TiVN2 [R-3m]
functional: DFT (r2SCAN)
maximum atomic magnetic moment μ_max: 1.40 μB
saturation magnetisation μ_0M_s: 0.00 T
unsigned degree of spin polarisation at E_F: 0.00 %
energy of the lowest non-ferromagnetic order relative to the ferromagnetic state: -197 meV per magnetic atom

Mn7Ni5Al4 [P-43m]
functional: DFT (r2SCAN)
modulus of elasticity in shear: 43 GPa
Young's modulus E: 117 GPa

TeSeO4 [Pmc21]
functional: DFT (r2SCAN)
K_0: 27 GPa

Sr3PtBO2N [P4/nmm]
functional: r2SCAN+rVV10
calculated bandgap energy: 0.00 eV

ThCdAs2 [P3m1]
functional: r2SCAN+rVV10
modulus of elasticity in shear: 17 GPa
Young's modulus E: 46 GPa

beta-CaSiO3 [P-1]
functional: hybrid DFT (HSE06)
calculated E_g^dir: 6.84 eV

Gd8Hf8O27 [P-4m2]
functional: DFT (r2SCAN)
modulus of elasticity in shear: 96 GPa
Young's modulus E: 243 GPa

LiAlSnTa2WO12 [P-421m]
functional: hybrid DFT (HSE06)
calculated bandgap energy: 4.33 eV

Ba2PbHfO6 [Fm-3m]
functional: DFT (r2SCAN)
K_0: 147 GPa

Nb11ReSi24 [C222]
functional: DFT (r2SCAN)
mean atomic volume: 14.4 Å³/atom

BeCO3 [R-3c]
functional: DFT (r2SCAN)
magnetic moment: 0.00 μ_B/atom

Sn2Ge2Te2SeS (011) [Pmc21]
functional: r2SCAN+rVV10
E_surf: 0.39 J m-2

antiperovskite Ca3SnO [Pm-3m]
functional: r2SCANh
mean atomic volume: 22.4 Å³/atom
measured: volume 22.59 Å³/atom (diffraction)

NiPd4Pt2 [I4/mmm]
functional: DFT (r2SCAN)
magnetic moment: 0.47 μ_B/atom

Re2N (0001) [P63/mmc]
functional: DFT (r2SCAN)
E_surf: 1.18 J m-2

Mg10Zn10W6ON24Te [P3]
functional: DFT (r2SCAN)
K_0: 137 GPa

Ba4RhPt3Si3Sb [R3]
functional: DFT (r2SCAN)
crystallographic density D_x: 7.69 g cm⁻³
decomposition energy (negative if stable): 52 meV/atom
cohesive energy per atom: 4.96 eV per atom
total DOS at the Fermi energy: 0.22 per eV per atom

ZnBeS2 [I-42d], P dopant on a S site (PS)
functional: r2SCAN, against HSE06's band edges
dopant acceptor ionization energy E_A − E_V: 1.34 eV
distance of the deepest charge transition level from the closer band edge: 1.34 eV

Os4HgSb12 [Im-3]
functional: DFT (r2SCAN)
formation energy from the elements: 0.03 eV per atom

double perovskite Ba2SmSbO6
functional: DFT (r2SCAN)
formation energy from the elements: -2.90 eV per atom

TlLa15In15IrO48 [P1]
functional: r2SCANh
formation energy from the elements: -2.68 eV per atom

RbPd2 [Fd-3m]
functional: DFT (PBEsol)
K_0: 73 GPa

Sc3AlO6 [R3]
functional: hybrid DFT (HSE06)
calculated bandgap energy: 6.25 eV

MgB2C2 (100) [Pnnm]
functional: DFT (r2SCAN)
ΔE_ads of undissociated CH4 at the r²SCAN level: -0.24 eV

Ca3Mo2O7 [Cmc21]
functional: DFT (r2SCAN)
magnetic moment: 0.00 μ_B/atom

La2Rh2Al [C2/c]
functional: DFT (r2SCAN)
modulus of elasticity in shear: 19 GPa
Young's modulus E: 53 GPa

Fe2Al2N [P-4m2], (110) surface
functional: DFT (r2SCAN)
WF: 4.14 eV

TlTiSbO6 [P312]
functional: DFT (r2SCAN)
crystallographic density D_x: 7.07 g cm⁻³
decomposition energy (negative if stable): 31 meV/atom
cohesive energy per atom: 4.84 eV per atom

AgHg2BS4 [Pmn21]
functional: HSE06 with spin-orbit coupling
E_g,dir − E_g (HSE06+SOC): 0.00 eV
E_g(HSE06) − E_g(HSE06+SOC): 0.01 eV

Sr4In [Pbcm]
functional: DFT (r2SCAN)
modulus of elasticity in shear: 6 GPa
Young's modulus E: 17 GPa

Ca3CdO4 [Pm-3m]
functional: the study of doping limits (r2SCAN, against HSE06's band edges)
p-type pinning energy relative to the VBM: -0.22 eV
n-type doping limit (E_CBM − E_F): -0.25 eV

Fe3CoGa [Cm]
functional: DFT (r2SCAN)
K_0: 165 GPa